Calculated properties

MgGeNAs (space group P3m1)
functional: DFT-r2SCAN
electron effective mass: 0.31 m0

MgZnNF (space group P3m1)
functional: SevenNet-0 (machine-learned potential)
lowest zone-center optical phonon frequency (negative if imaginary): -63.02 cm-1

K2OsI5Br (space group I4mm)
functional: DFT-HSE06
largest atomic spin magnetic moment: 1.666 μ_B

Ti (space group Im-3m)
functional: EAM (force field)
cell volume per atom: 17.8 Å³ per atom
measured: volume = 17.68 Å³/atom (298 K, diffraction)

ZrP2 (space group Pnma), +2% uniaxial strain along [010]
functional: DFT-PBE
DOS within ~0.4 eV of EF: 0.176 states/eV per atom
energy relative to the unstrained structure: 4.035 meV atom⁻¹
stress along the uniaxial loading direction (positive for tension): 3.775 GPa

KNbO2S (space group P4mm), (001) in-plane biaxial strain of +3%
functional: DFT-PBE
lattice parameter a: 3.964 Å
c lattice constant: 6.144 Å
calculated density: 3.372 g/cc
mean nearest-neighbour (NN) spacing: 2.230 Å
minimum first-shell distance around K: 2.832 Å
maximum distance from K to its first-shell neighbors: 3.161 Å

CuIn4 (space group I4/mmm)
functional: AM05
remark: doubtful: it includes the strain energy of another functional's geometry
ΔHf: 0.09 eV per atom

Ba2La2CdO6 (space group I4/mmm)
functional: DFT-PBEsol
DOS within ~0.4 eV of EF: 0.073 states/eV per atom

TlAlO2 (space group Fd-3m)
functional: HSE06@PBE
calculated E_gap: 3.51 eV

layered hexagonal AlN
functional: AM05
cell volume per atom: 9.8 Å³ per atom
measured: AlN (P63mc): volume = 10.43 Å³/atom (diffraction)

WMoS2Se2 (space group P3m1), -1.2% biaxial strain in the (0001) plane
functional: GFN1-xTB (tight binding)
energy relative to the unstrained structure: 3.207 meV atom⁻¹
half-trace of the in-plane stress tensor (compression negative): -2.397 GPa

Zr2SnMoSe8 (space group P2/m)
functional: MACE-MPA-0 (machine-learned potential)
remark: doubtful: it includes the strain energy of another functional's geometry
ΔHf: -0.81 eV per atom

CsRbOs4O12 (space group I-4m2), (001) in-plane biaxial strain of -1%
functional: DFT-PBEsol
calculated E_gap: 0.00 eV

BeCl2 (space group P-3m1)
functional: GW (G0W0@PBE)
calculated E_gap: 8.02 eV

NbMo (space group Cmmm), sheared by +0.75% between the [010] and [100] axes
functional: PET-OMAD-S (machine-learned potential)
energy relative to the unstrained structure: 0.128 meV atom⁻¹
σ_shear: 0.312 GPa

NbN (space group Fm-3m)
functional: DFT-PBE
remark: without LO-TO splitting
maximum zone-center phonon frequency (no LO-TO splitting): 372 cm-1

Ca3Ag3AsP2 (space group P-62m), P-62m order with 44% unlike pairs
functional: PET-OMat-S (machine-learned potential)
ΔHf: -0.77 eV per atom

WMoSe6 (space group Amm2)
functional: DFT-HSE06
calculated E_gap: 0.00 eV

Sc4InN5 (space group Immm)
functional: DFT-PBE
ΔHf: -1.44 eV per atom

Na2PbO2 (space group C2/c)
functional: SevenNet-l3i5 (machine-learned potential)
lowest zone-center optical phonon frequency (negative if imaginary): -97.92 cm-1

GaSe, freestanding sheet, under an in-plane biaxial strain of +0.8%
functional: DFT-PBE
energy relative to the unstrained structure: 0.843 meV atom⁻¹
mean normal membrane stress (tension positive): 0.656 N/m

NiGe (space group P63/mmc)
functional: DFT-PBEsol
DOS within ~0.2 eV of EF: 0.479 states/eV per atom
average Fermi velocity: 7.034 10⁵ m/s
total-energy difference E − E_Pnma: 40.67 meV atom⁻¹

SnSi5Ge6 (space group C2)
functional: DFT-r2SCAN
harmonic mean of the directional hole effective masses: 0.143 m0
isotropic shear modulus μ (Hill approximation): 57.92 GPa
aggregate Young's modulus Y (VRH): 139.4 GPa
isotropic Poisson ratio (VRH): 0.203
calculated Vickers hardness (empirical relation): 8.746 GPa

Ru2FeBi (space group Fm-3m)
functional: SevenNet-l3i5 (machine-learned potential)
ΔHf: 0.34 eV per atom

Fe3Co4 (space group R-3m)
functional: DFT-r2SCAN
DOS within ~0.2 eV of EF: 1.454 states/eV per atom

AlCNi3 (space group Pm-3m)
functional: DFT (LDA)
ΔHf: -0.23 eV per atom

Ba2ZrTiO6 (space group P4/mmm), +2% biaxial strain in the (110) plane, other dimensions held
functional: PET-OMat-S+D3(BJ) (machine-learned potential)
energy relative to the unstrained structure: 12.74 meV atom⁻¹
half-trace of the in-plane stress tensor (compression negative): 6.961 GPa

SnZnSSe (space group P3m1)
functional: DFT-PBE
ΔHf: -0.45 eV per atom

AgInAsCl (space group P3m1), (0001) in-plane biaxial strain of -1%
functional: r2SCAN+rVV10
energy relative to the unstrained structure: 1.390 meV atom⁻¹
half-trace of the in-plane stress tensor (compression negative): -0.862 GPa

NbMo2ReS8 (space group P-6m2)
functional: DFT-PBEsol
remark: doubtful
largest atomic spin magnetic moment: 0.306 μ_B

PtPdNi2 (space group C2/m), +2% uniaxial strain along [100]
functional: DFT-PBEsol
cell volume per atom: 13.0 Å³ per atom

Si3Ge5 (space group Pm), (010) in-plane biaxial strain of +1%
functional: DFT-PBEsol
energy relative to the unstrained structure: 2.374 meV atom⁻¹
half-trace of the in-plane stress tensor (compression negative): 1.747 GPa